formula & space group & system & theory & remark & cell volume per atom [Å3/atom] & experiment \\
\hline
MoCrGe$_{2}$S$_{2}$ & P2/m & -1.5% equibiaxial strain in (001) & PET-OMat-S (machine-learned potential) & - & 17.4 & - \\
PdCo$_{3}$Si$_{4}$ & Pm & - & GGA-PBE & - & 12.5 & - \\
Co3Ni2Si10 & Immm & - & GFN1-xTB (tight binding) & - & 14.1 & - \\
HfSnS$_{4}$ & P$\bar{3}$m1 & -1.6% [11$\bar{2}$0] uniaxial strain & rev-vdW-DF2 & - & 22.3 & - \\
NbMoN$_{2}$ & P$\bar{3}$m1 & +1% equibiaxial strain in (11$\bar{2}$0) & GGA-PBEsol & - & 10.3 & - \\
L12 Fe3Pt & Pm-3m & at 12 GPa & MACE-MPA-0 (machine-learned potential) & - & 12.3 & Fe3Pt (Pm-3m) at ambient pressure: volume = 14.49 Å³/atom (diffraction) \\
Li$_{2}$TaNbO$_{6}$ & R3 & - & MACE-MPA-0 (machine-learned potential) & - & 11.0 & - \\
Hf2Zr2NbC3N2 & Imm2 & -1.5% biaxial strain in the (100) plane & PET-OMat-S (machine-learned potential) & - & 11.9 & - \\
Pb$_{2}$MnMoO$_{6}$ & C2/m & - & PBE+U & - & 13.6 & - \\
ordered CdS$_{0.5}$Se$_{0.5}$ & P3m1 & +1% [11$\bar{2}$0] uniaxial strain & Stillinger-Weber (force field) & - & 26.4 & - \\
hcp copper & - & +2% equibiaxial strain in (11$\bar{2}$0) & DFT-LDA & - & 11.4 & unstrained Cu (Fm-3m): volume = 11.83 Å³/atom (diffraction) \\
ordered Ca$_{0.5}$Sr$_{0.5}$O$_{2}$ & I422 & +1.5% [001] uniaxial strain & vdW-DF2 & - & 13.8 & - \\
ordered Al$_{0.5}$In$_{1.5}$O$_{3}$ & R$\bar{3}$ & 12% unlike-species pairs, R3 ordering & r²SCAN & - & 11.7 & - \\
Zr3HfS8 & R-3m & - & GGA-PBEsol & - & 18.4 & - \\
PdNiCu$_{2}$Sn$_{4}$ & P$\bar{3}$m1 & - & SevenNet-l3i5 (machine-learned potential) & - & 19.0 & - \\
HfWN2 & P-6 & - & GGA-PBE & - & 11.7 & - \\
A-type neodymium oxide & - & - & PET-OMat-S (machine-learned potential) & - & 15.7 & Nd2O3 (P321): volume = 15.35 Å³/atom (diffraction) \\
Er3Ni3Sb4 & I-43d & - & GGA-PBE & - & 21.0 & - \\
ordered Mg$_{0.5}$Zn$_{0.5}$O & P$\bar{6}$m2 & - & GGA-PBEsol & - & 11.2 & - \\
Fe$_{2}$OSe & R$\bar{3}$m & - & GGA-PBEsol & - & 12.3 & - \\
SrNbO$_{3}$ & Imma & - & SevenNet-l3i5 (machine-learned potential) & - & 13.6 & SrNbO3 (Pnma): volume = 13.07 Å³/atom (diffraction) \\
HfSiS & P4/nmm & -1% equibiaxial strain in (001) & MACE-MPA-0 (machine-learned potential) & - & 16.3 & unstrained HfSiS (P4/nmm): volume = 16.52 Å³/atom (diffraction) \\
B2NAs & C2/m & - & GFN1-xTB (tight binding) & doubtful: the cells may differ in a second way, such as a distortion that only some of them made, so their differences needn't come from the stated change & 10.2 & - \\
Na$_{2}$VF$_{6}$ & P$\bar{3}$1m & - & PET-OMat-S (machine-learned potential) & - & 13.4 & - \\